First-principles data

PBEsol+D3(BJ) run on ZnHgCd2Te4 in C2 finished: theoretical electronic band gap = 0.5 eV
rev-vdW-DF2 run on TaVN2 in P-6, Sb substituting for Ta (site 2 of 3), 16.7% Sb finished: density of states within about 0.4 eV of the Fermi energy = 0.262 states/eV per atom
B3LYP run on PdSeS in P21/c, N substituting for S, 1 in 8 finished: theoretical widest band gap in the vicinity of the Fermi level = 1.001 eV, theoretical E_LUMO − E_HOMO = 1.001 eV, cell spin magnetic moment = 1 μ_B, maximum local spin moment = 0.383 μ_B; vs experiment: undoped PdSeS (alloy, Pbca): band gap 0.65 eV
PBE0@PBE run on Cs2S3 in Cmc21, (100) facet, 11.4-Å-thick slab finished: IP = 5.3 eV
PET-MAD-S 1.6 (machine-learned potential) run on Rb2K3Cl5 in C2/m, (010) facet, 5.3-Å-thick slab finished: surface energy γ = 0.2 J m⁻²
PBE run on pyrite-type CdS2 in Pa-3 finished: mean atomic volume = 22 A^3/atom
MS2 run on zinc-blende BN, (110) facet, 7.7-Å-thick slab finished: E_vac − E_CBM = 3.8 eV; vs experiment: BN (cubic, F-43m): electron affinity -0.3 eV
r2SCAN+SOC run on antifluorite Li2Se, (111) facet, 17.4-Å-thick slab finished: E_vac − E_CBM = 1.1 eV
PW91 run on TiSi, (010) film, about 8 Å thick finished: density of states within about 0.2 eV of the Fermi energy = 0.847 states/eV per atom
PBEsol run on NiAs-type CrSb, (11-20) facet, 4.0-Å-thick slab finished: density of states within about 0.4 eV of the Fermi energy = 0.549 states/eV per atom, spin polarization near the Fermi level = 58.63 %, maximum local spin moment = 3.247 μ_B
PBE run on RuNiSi4 in P4/mmm finished: C33 = 204.6 GPa, C44 = 70.89 GPa, Poisson's ratio (Voigt–Reuss–Hill average) = 0.370, longitudinal wave speed c_L in a polycrystal = 6.391 km/s, transverse sound velocity v_t of the polycrystalline aggregate = 2.902 km/s, Debye temperature derived from elastic moduli = 401.7 K
optB88-vdW run on TiSnS2Se2 in C2/m, ultrathin sheet, 1L (remark: doubtful: it includes the strain energy of another functional's geometry) finished: ΔE_f = -0.8 eV atom⁻¹
r2SCAN run on NbS2, V(Nb)⁰ in a sheet, calculated in a cell of 36 atoms finished: height difference Δz between the highest and lowest atoms = 3.310 angstrom, avg. 1NN radial relaxation around the defect (+ outward, − inward) = 0.201 angstrom, largest displacement of a host atom = 0.203 angstrom
PBE run on elpasolite Cs2KScCl6 in Fm-3m finished: a-axis lattice constant = 11.07 angstrom, theoretical density = 2.756 g/cm3, average nearest-neighbor distance ⟨d_NN⟩ = 2.840 angstrom, minimum nearest-neighbour distance = 2.504 angstrom; vs experiment: a = 10.88 Å (elpasolite (cubic K2NaAlF6 type), powder X-ray diffraction)
vdW-DF-C09 run on YAl3PN3 in Cm finished: CBM effective mass = 0.34 m0
PBE0 run on ε-InSe finished: theoretical widest band gap in the vicinity of the Fermi level = 1.695 eV, theoretical E_LUMO − E_HOMO = 1.695 eV; vs experiment: band gap 1.31 eV (4 K, near-band-edge photoluminescence peak)
LDA run on ZrC in P63/mmc, N(C), on 1 of 16 sublattice sites (remark: doubtful: it includes the strain energy of another functional's geometry) finished: substitution energy E_sub = -3.5 eV
PET-OMat-S (machine-learned potential) run on K2PdC2 in P-3m1, (11-20) facet, 10.4-Å-thick slab finished: surface energy γ = 0.3 J m⁻²
GFN1-xTB (tight binding) run on Al2Ga2SbAs3 in Cmm2 finished: G_VRH = 21.92 GPa, modulus of elasticity (Hill average) = 58.65 GPa, ω_max(Γ) of the simulation cell = 333.9 1/cm, ΔE_mix vs. P-43m Al4SbAs3 and P-43m Ga4SbAs3 = -29.34 meV per atom, Poisson's ratio (Voigt–Reuss–Hill average) = 0.338, empirical-model Hv = 3.310 GPa
PBE run on HfZrGe2O8 in I-4, Al(Ge) (site 2 of 2), on 1 of 4 sublattice sites finished: cell spin magnetic moment = 1 μ_B, maximum local spin moment = 0.106 μ_B
PBEsol run on La2SbBi in R-3m, (11-20) surface, 4.6 Å film finished: E_vac − E_CBM = 3.2 eV
vdW-DF-C09 run on Bi4Sb2Te6S3, ultrathin sheet finished: E_vac − E_CBM = 4.6 eV
LDA run on Mo3Sb7 in Im-3m, Pb substituting for Sb (7-fold site), 1 in 28 (remark: doubtful) finished: density of states within about 0.4 eV of the Fermi energy = 0.741 states/eV per atom
PBEsol+D3(BJ) run on Mg2SSe in R3m, (11-20) facet, 8.3-Å-thick slab finished: IP = 6.2 eV
PET-OMat-S+D3(BJ) (machine-learned potential) run on In2S3 in R-3m, ultrathin sheet, 1L finished: energy of cleavage = 0.3 J m⁻²
PBEsol run on NiAl6 in R-3m, (11-20) facet, 5.6-Å-thick slab finished: average nearest-neighbor distance ⟨d_NN⟩ = 2.599 angstrom, z_max − z_min of the slab's atomic positions = 4.210 angstrom, minimum nearest-neighbour distance = 2.320 angstrom
LDA run on CdInGaSe4 in I-4, Sn(Ga), on 1 of 5 sublattice sites (remark: doubtful: it includes the strain energy of another functional's geometry) finished: substitution energy E_sub = 1.5 eV
HSE06@PBE run on Sn4TeS3Se4 in P3m1, ultrathin sheet, 1L finished: theoretical minimum direct energy gap = 1.379 eV
HSE06@PBE run on MgZnO2 in Cmmm finished: theoretical electronic band gap = 3.7 eV; vs experiment: Mg0.5Zn0.5O (alloy): band gap 4.5 eV (film, metastable solid solution)
PET-OMat-S (machine-learned potential) run on LiNiOS in P3m1, (11-20) facet, 4.5-Å-thick slab finished: surface energy γ = 0.9 J m⁻²
PBE run on rhombohedral Bi, (10-11) facet, 11.3-Å-thick slab finished: average nearest-neighbor distance ⟨d_NN⟩ = 3.124 angstrom, z_max − z_min of the slab's atomic positions = 9.430 angstrom, minimum nearest-neighbour distance = 3.121 angstrom
PBEsol run on cristobalite-type BAsO4 in I-4, neutral B vacancy, 30-atom cell (remark: doubtful) finished: theoretical widest band gap in the vicinity of the Fermi level = 1.570 eV